In5GaTe2Se4 [P3m1] ([11-20] axis strained uniaxially by +0.5%) was studied in PBE+D3(BJ), where its total energy per atom referenced to zero strain equals 0.112 meV/atom and its σ (uniaxial, tension positive) equals 0.254 GPa.
Within PBE, ordered In0.5Ga0.5P [Cm] is found to have an electron effective mass m* of 0.07 m_e. As measured, In0.5Ga0.5P (alloy, F-43m) has an electron mass of 0.092 m_e (film, optically detected cyclotron resonance).
Li2CoGeO4 [P2/m] was studied in PBE, where its largest on-site spin moment equals 2.542 μB.
Within PET-MAD-S 1.6 (machine-learned potential), ordered Ga1.5Al0.5BN3 [Cm] is found to have a V/N of 9.3 Å3/atom.
wurtzite lithium chloride ([0001] axis strained uniaxially by -0.8%) was studied in GW (G₀W₀@LDA), where its computed band gap equals 8.79 eV. In the lab, unstrained LiCl (NaCl structure, Fm-3m) shows a band gap of 9.5 eV (approximate value).
ordered Mg0.5Zn0.5Ga0.5Al1.5O4 [R3m] (biaxially strained by +1.6% in the (0001) plane) was studied in PET-OMat-S (machine-learned potential), where its V/N equals 10.3 Å3/atom.
Within GFN1-xTB (tight binding), Ge5Si3 [Pmm2] (+0.75% uniaxial strain along [100]) is found to have a total energy per atom referenced to zero strain of 0.417 meV/atom and a σ (uniaxial, tension positive) of 0.752 GPa.
Within PBE, ordered Nb0.25Ta0.75P [Pm] ([100] axis strained uniaxially by -1.2%) is found to have a length of lattice vector a of 5.972 angstrom, a unit-cell parameter b of 3.359 angstrom, a c-axis length of 6.465 angstrom, a ρ of 9.726 g cm⁻³, an average nearest-neighbor distance of 2.495 angstrom and a minimum distance from Nb to its nearest neighbors of 2.496 angstrom.
Within GFN1-xTB (tight binding), InGaAlAs3 [P3m1] is found to have a softest optical mode frequency at q = 0 (negative if unstable) of 13.85 cm⁻¹.
Within PBE, CrTaO4 (chromium tantalate) [Cmcm] is found to have a V/N of 13.0 Å3/atom.
Al4HfC4 [P-3m1] (lattice parameters set to Al4TiC4 values) was studied in RPBE, where its density of states N(E) averaged over approximately E_F ± 0.4 eV equals 0.112 states/eV per atom.
Within SCAN, monoclinic AlNbO4 [C2/m] (on the lattice of GaNbO4) is found to have a computed minimum direct band gap of 4.245 eV.
WMoSe2Te2 [Pm] (+1% uniaxial strain along [100]) was studied in rev-vdW-DF2, where its V/N equals 23.5 Å3/atom.
Ni3AgZn4 [Cmmm] was studied in WC, where its density of states N(E) averaged over approximately E_F ± 0.2 eV equals 0.384 states/eV per atom.
Within PBE, WO3 [Pm-3m] (+2% biaxial strain in the (001) plane) is found to have a total energy per atom referenced to zero strain of 20.88 meV/atom and a mean biaxial stress (tension positive) of 11.42 GPa.
MgPbO2 [P4/nmm] was studied in LDA, where its V/N equals 17.3 Å3/atom.
TaNb5CN5 [P3m1] was studied in PET-OMAD-S (machine-learned potential), where its B_0 equals 286 GPa.
AgVTiO4 [Cmcm] was studied in PBE+U, where its formation energy from the elements equals -2.28 eV per atom.
Within LDA, argutite (germanium dioxide) ([001] axis strained uniaxially by +1%) is found to have a directionally averaged hole effective mass (harmonic mean) of 1.250 m_e, a total energy per atom referenced to zero strain of 1.221 meV/atom and a σ (uniaxial, tension positive) of 4.272 GPa.
YIn5N6 [P2/m] was studied in HSE06, where its computed band gap equals 0.96 eV.
CsRbVF7 [Pmmn] was studied in r2SCAN, where its largest on-site spin moment equals 0.000 μB.
CoPd [P-6m2] ([0001] axis strained uniaxially by +1.5%) was studied in PBEsol, where its net spin moment equals 1.12 μB per atom. Experimentally, unstrained CoPd (Fm-3m) has a saturation moment per atom of 1.16 μB (extrapolated to 0 K and infinite field, magnetic induction).
ordered Ge1.5Si1.5N4 [C2] ([001] axis strained uniaxially by +2.4%) was studied in LDA, where its total energy per atom referenced to zero strain equals 3.699 meV/atom and its σ (uniaxial, tension positive) equals 4.883 GPa.
Within PBEsol, ordered Hf0.5Zr0.5GeSe4 [C222] (under an applied pressure of 1 GPa) is found to have a length of lattice vector a of 7.211 angstrom, a unit-cell parameter b of 12.30 angstrom, a c-axis length of 7.209 angstrom, a ρ of 5.437 g cm⁻³, an average nearest-neighbor distance of 2.540 angstrom and a minimum distance from Zr to its nearest neighbors of 2.616 angstrom.
Within PBEsol, VNbO4 [Cmmm] (+3% biaxial strain in (001), no Poisson relaxation) is found to have a density of states N(E) averaged over approximately E_F ± 0.2 eV of 0.531 states/eV per atom, a spin polarization around the Fermi energy of 80.95 %, a largest on-site spin moment of 1.532 μB, a total energy per atom referenced to zero strain of 27.53 meV/atom and a mean biaxial stress (tension positive) of 13.10 GPa.
HfN (hafnium nitride) [P6_3/mmc] was studied in PBEsol, where its formation energy from the elements equals -2.13 eV per atom. When HfN (Fm-3m) is measured, the formation enthalpy is -369.2 kJ/mol (298.15 K).
Within SevenNet-l3i5 (machine-learned potential), ordered Sn0.2Si0.8C [P3m1] (biaxially strained by +1.5% in the (0001) plane) is found to have a V/N of 11.9 Å3/atom.
Within SevenNet-l3i5 (machine-learned potential), Fe2Pd3Ag3 [P4mm] (remark: without LO-TO splitting) is found to have an ω_max(Γ) of 205 cm⁻¹.
Within r2SCAN, Mg3SnZr2O9 [Cmmm] (under an applied pressure of 12 GPa) (remark: doubtful) is found to have a directionally averaged hole effective mass (harmonic mean) of 1.431 m_e.
Within PBE0@PBE, ordered Hf0.5Zr0.5O2 [Cmmm] (biaxially strained by -2% in the (001) plane) is found to have a computed minimum direct band gap of 6.535 eV.
Within Tersoff (force field), Ge5Si9 [R3m] is found to have a modulus of rigidity (Hill average) of 54.70 GPa, a Young's modulus (Voigt–Reuss–Hill average) of 136.3 GPa, an elastic constant C11 of 171.9 GPa, an elastic constant C12 of 53.64 GPa, an elastic constant C13 of 43.36 GPa and an elastic constant C33 of 180.0 GPa.
MnPtAgPb [F-43m] was studied in PW91, where its net spin moment equals 1.07 μB per atom.